- Ga2AlPAs2 (I-4m2), -3.6% biaxial strain in the (100) plane: r2SCAN+D3(BJ) mean atomic volume 20.8 Å3/atom
- zinc-blende SnC (F-43m): PBE mean atomic volume 16.7 Å3/atom
- B2 MgPd: PBEsol mean atomic volume 15.6 Å3/atom; vs experiment: volume = 15.19 Å³/atom (diffraction)
- tetragonal ordered Ba0.5Ca0.5HfO3 (P4/mmm): PBEsol mean atomic volume 13.8 Å3/atom
- 3C-SiC (F-43m): PET-MAD-S 1.6 (machine-learned potential) mean atomic volume 10.3 Å3/atom; vs experiment: volume = 10.35 Å³/atom (diffraction)
- trigonal SnAuAg2 (P3m1): PET-OMat-S (machine-learned potential) mean atomic volume 20.1 Å3/atom
- tetragonal CoCuSr2O6 (P4/mmm): PBEsol mean atomic volume 11.0 Å3/atom
- TiSi (Cmmm), +1.2% biaxial strain in the (100) plane: PBEsol mean atomic volume 14.3 Å3/atom
- cubic ordered Sn0.5Si0.5O2 (F-43m): SevenNet-0+D3(BJ) (machine-learned potential) mean atomic volume 22.7 Å3/atom
- monoclinic ordered Sn0.25Ge0.75Te (C2/m), [100] axis strained uniaxially by -1.2%: LDA mean atomic volume 26.6 Å3/atom
- CaS (P63/mmc): PBE mean atomic volume 28.3 Å3/atom; vs experiment: CaS (Fm-3m): volume = 23.03 Å³/atom (diffraction)
- trigonal NiCoTiSi6 (P3m1): PET-OMat-S (machine-learned potential) mean atomic volume 14.2 Å3/atom